{"compound": "TaSnSe₄", "space_group": "P3̄m1, #164", "system": "I substituting for Se (next to 3 Sn), 1 out of 16", "method": "LDA", "density of states N(E) averaged over approximately EF ± 0.4 eV [states/eV per atom]": 0.435}
{"compound": "ordered HfSe₀.₇₅S₁.₂₅", "space_group": "Cm, #8", "system": "2D sheet, 1L nanosheet", "method": "HSE06@PBE", "computed band gap [eV]": 1.57}
{"compound": "Li₃Al₂GaO₆", "space_group": "C2/m, #12", "system": "neutral Li monovacancy (site 1 of 2), 48-atom host supercell", "method": "r2SCAN", "total magnetization of the cell [μ_B]": 1, "highest spin magnetic moment among all atomic sites [μ_B]": 0.116}
{"compound": "ordered In₀.₂₅Ga₀.₇₅Se", "space_group": "Cm, #8", "system": "2D sheet, thickness of 2 layers", "method": "PBE+D3(BJ)", "effective mass of electrons [m_0]": 0.14}
{"compound": "MnP-type WP", "space_group": "Pnma, #62", "experiment": "volume 14.39 Å³/atom (diffraction)", "method": "PBE", "volume per atom [Å^3/atom]": 14.7}
{"compound": "stishovite (SiO₂)", "space_group": "P4₂/mnm, #136", "system": "(110) surface, 15.0 Å thick", "experiment": "SiO2 (phase not stated): electron affinity 0.9 eV", "method": "PBE", "CBM depth below vacuum [eV]": 4.02}
{"compound": "TaMoN2", "space_group": "P3m1", "system": "neutral Mo-on-Ta antisite (site 1 of 2), 32-atom cell", "method": "PBEsol", "mean radial shift ⟨Δr⟩ of the defect's first neighbours (negative if inward) [angstrom]": 0.003, "maximum change in position of a host atom [angstrom]": 0.037}
{"compound": "ordered Sn₀.₅Ge₀.₅Se₀.₅Te₀.₅", "space_group": "Pm, #6", "system": "2D sheet, 1L nanosheet", "method": "PBE", "remark": "doubtful", "ionization energy [eV]": 4.68}
{"compound": "GeSb₂Se₄", "space_group": "R3m, #160", "system": "S substituting for Se (next to 6 Sb), 1 out of 16", "method": "LDA", "remark": "doubtful: it includes the strain energy of another functional's geometry", "energy of substitution [eV]": -0.17}
{"compound": "MoC", "space_group": "F4̄3m, #216", "system": "(110) surface, 8.2 Å thick", "method": "PBEsol", "density of states N(E) averaged over approximately EF ± 0.2 eV [states/eV per atom]": 0.611}
{"compound": "Ga₂AlP₂Sb", "space_group": "P3m1, #156", "system": "neutral Sb antisite on the Al site, 24-atom simulation cell, with respect to the elemental phases", "method": "PBE+D3(BJ)", "remark": "doubtful: it includes the strain energy of another functional's geometry", "ΔEf [eV]": 2.66}
{"compound": "Pt₃Zn₃Al₂", "space_group": "Pm, #6", "system": "Pb substituting for Al (12-fold site), 1 out of 8", "method": "r2SCAN", "cell length a [angstrom]": 5.379, "lattice parameter b [angstrom]": 4.206, "c-axis lattice parameter [angstrom]": 5.352, "average distance from the impurity site to the 12 nearest atoms [angstrom]": 2.980, "relative change in mean atomic volume [%]": 4.504}
{"compound": "GaAlO₃", "space_group": "R3c, #161", "system": "(112̄0) surface, 9.8 Å thick", "method": "PBEsol", "mean nearest-neighbour distance [angstrom]": 1.858, "film thickness (nucleus to nucleus) [angstrom]": 9.342, "shortest interatomic distance [angstrom]": 1.759}
{"compound": "InGaSSe", "space_group": "R3m", "system": "sheet, 2 layers", "method": "LDA", "remark": "doubtful", "ionization energy [eV]": 5.64}
{"compound": "PbSi₂GeSn₂", "space_group": "P3m1, #156", "method": "PET-OMat-S (machine-learned potential)", "G_VRH [GPa]": 27.83, "aggregate Young's modulus Y (VRH) [GPa]": 69.44, "stiffness matrix element C11 [GPa]": 87.43, "stiffness matrix element C12 [GPa]": 27.46, "stiffness matrix element C13 [GPa]": 22.45, "stiffness matrix element C33 [GPa]": 92.84}
{"compound": "BeCd₂Te₃", "space_group": "P3m1, #156", "system": "Bi substituting for Te (next to 3 Be and 1 Cd), 1 out of 12", "method": "PBEsol", "energy of substitution [eV]": 1.74}